Calculated properties

* BVO4 (I41/amd), on the lattice of BTaO4: DD-RSH-CAM computed E_gap 2.35 eV
* HfZrS2Te2 (Cm), +2% biaxial strain in the (100) plane: HSE06+D3(BJ) computed E_gap 0.39 eV
* BeZnSeTe (Pmm2), +3.6% uniaxial strain along [001]: GGA-PBEsol computed E_gap 1.27 eV
* CaZnP (C2/m), +2% uniaxial strain along [010]: HSE06 computed E_gap 1.12 eV
* Ga2B2N2SbAs (Cm): HSE06 computed E_gap 0.00 eV
* Sc2C3N6 (R-3c): M05-2X computed E_gap 7.67 eV
* MgPtCuGa (F-43m): HSE06 computed E_gap 0.00 eV
* Sn2PtS4Se2 (C2/m): r2SCAN+D3(BJ) computed E_gap 0.76 eV
* GaAl3N2As2 (Cmm2): r²SCAN computed E_gap 0.00 eV
* CuCl3 (C2/m): PBE0 (remark: not the ground state) computed E_gap 1.98 eV
* K3RbGe2As4 (Cm): HSE06 computed E_gap 1.61 eV
* epsilon-TiO, +4.5% biaxial strain in the (0001) plane: MN15-L computed E_gap 0.00 eV
* ScZr3 (P-6m2), on the lattice of YZr3: GGA-PBEsol computed E_gap 0.00 eV
* BePbGe2P4 (I-4): GGA-PBEsol computed E_gap 0.00 eV
* ZrTiCo2Si2 (Imma): HSE12s computed E_gap 0.00 eV
* chalcopyrite CuGaS2: AM05 computed E_gap 0.90 eV [measured: band gap = 2.53 eV (with an exciton binding energy of 29 meV added, extrapolated to 0 K, by photoluminescence, on a single crystal)]
* chalcopyrite AgGaS2 (I-42d), +1.2% uniaxial strain along [110]: DD-r2SCANH computed E_gap 2.61 eV [measured: unstrained AgGaS2 (chalcopyrite, I-42d): band gap = 2.64 eV (298 K, direct)]
* Hf2TaReS4Se4 (C2/m): vdW-DF computed E_gap 0.00 eV
* ZrRuRhZn (Pmmm): HSE06 computed E_gap 0.00 eV
* CuPN2 (I-42d), -1.6% biaxial strain in the (110) plane: r²SCAN computed E_gap 2.08 eV
* Cu3Pt (R-3m): HSE12s computed E_gap 0.00 eV [measured: Cu3Pt (disordered fcc (A1), Fm-3m): band gap = 0 eV (metallic, no gap)]
* Zr2NiAl (Pmm2): HSE06 computed E_gap 0.00 eV
* RhNiCuIn (F-43m): HSE06 computed E_gap 0.00 eV
* PdB (Cmcm): HISS computed E_gap 0.00 eV